According to PBEsol, Sr2Sc2O5 (P4/mmm) has a bulk modulus K of 122 GPa.
According to PBEsol, ZnRhTe (F-43m) has a bulk modulus K of 121 GPa.
In the lab, Nb3Sn (Pm-3n) shows a bulk modulus of 160 GPa (300 K). According to PET-MAD-S 1.6 (machine-learned potential), cubic Nb3Sn (remark: doubtful: the cell is unstable against strain in DFT) has a bulk modulus K of 137 GPa.
At the SevenNet-0 (machine-learned potential) level, Ba2Zn7Al (P-4m2) shows a bulk modulus K of 36 GPa.